Ta2Cu3Ga (space group P2/m) was studied in HSE06, where its average volume per atom equals 14.7 Å^3/atom.
monoclinic K1 S1 Sc1 Te1 (space group C2/m) was studied in MACE-MPA-0 (machine-learned potential), where its average volume per atom equals 28.8 Å^3/atom.
Within PBEsol, orthorhombic Ba2 La6 S5 Te3 (space group Imm2) is found to have an average volume per atom of 29.2 Å^3/atom.
Pt5Al (space group Cmmm) was studied in MEAM (force field), where its average volume per atom equals 14.7 Å^3/atom.
HfCrN (space group P4/nmm) was studied in PBEsol, where its average volume per atom equals 11.6 Å^3/atom.
orthorhombic Cd1 Hg3 Te5 Zn1 (space group Imm2) was studied in r2SCAN, where its average volume per atom equals 34.0 Å^3/atom.
orthorhombic N1 Sc2 Zn1 (space group Cmcm) was studied in PET-OMat-S (machine-learned potential), where its average volume per atom equals 15.3 Å^3/atom.
Within PBEsol, triclinic As1 Ge1 Sb1 Sr2 (space group P-1) (remark: doubtful: it relaxed to a cell whose proportions differ from the given one's by over 8%) is found to have an average volume per atom of 30.7 Å^3/atom.
Within PBEsol, orthorhombic NiSi (nickel monosilicide) (space group Pmmn) is found to have an average volume per atom of 11.3 Å^3/atom. In the lab, NiSi (Pnma) shows a volume of 12.15 Å³/atom (diffraction).
Within PBEsol, trigonal Al3 B3 N3 P2 Sb1 (space group P31m) is found to have an average volume per atom of 12.3 Å^3/atom.
Within r2SCAN, β-LaYbS3 (remark: doubtful: two programs disagree under PBEsol) is found to have an average volume per atom of 23.7 Å^3/atom. In the lab, LaYbS3 (Cmcm) shows a volume of 23.58 Å³/atom (diffraction).
Within HSE06, monoclinic Cd1 Pb3 Sn1 Te5 (space group Cm) is found to have an average volume per atom of 32.7 Å^3/atom.
Within HSE06+D3(BJ), Ga2TeSe4 (space group C2/m) is found to have an average volume per atom of 24.6 Å^3/atom.
Within r2SCAN, trigonal Al1 Co1 Ir2 (space group P3m1) (remark: doubtful) is found to have an average volume per atom of 13.5 Å^3/atom.
orthorhombic Mo1 Si1 Ta1 (space group Ima2) was studied in PBEsol, where its average volume per atom equals 15.0 Å^3/atom.
triclinic Ag2 Cd1 S2 Se2 Sn1 (space group P1) was studied in PET-OMAD-S (machine-learned potential), where its average volume per atom equals 25.4 Å^3/atom.
Within MACE-MPA-0 (machine-learned potential), WSi3C4 (space group Fmm2) is found to have an average volume per atom of 11.4 Å^3/atom.
Within r2SCAN, tetragonal Ag3 Au4 Pd1 (space group I4/mmm) is found to have an average volume per atom of 17.0 Å^3/atom.
Zn2CdHgSe4 (space group I-42m) was studied in HSE06, where its average volume per atom equals 26.1 Å^3/atom.
orthorhombic Ir4 V1 W3 (space group Imm2) was studied in PET-OMat-S (machine-learned potential), where its average volume per atom equals 15.0 Å^3/atom.
Within r2SCAN, Ca2Rh2Zn (space group C2/c) is found to have an average volume per atom of 20.3 Å^3/atom.
Within rev-vdW-DF2, Bi4Se3 (space group C2/m) is found to have an average volume per atom of 30.7 Å^3/atom. In experiments on Bi4Se3 (R-3m), the volume is 30.08 Å³/atom (diffraction).
Cs2GaH4F (space group P4/mmm) was studied in PET-MAD-S 1.6+D3(BJ) (machine-learned potential), where its average volume per atom equals 20.1 Å^3/atom.
Within MACE-MPA-0 (machine-learned potential), hexagonal Gd1 In1 Pt2 (space group P63/mmc) is found to have an average volume per atom of 20.9 Å^3/atom.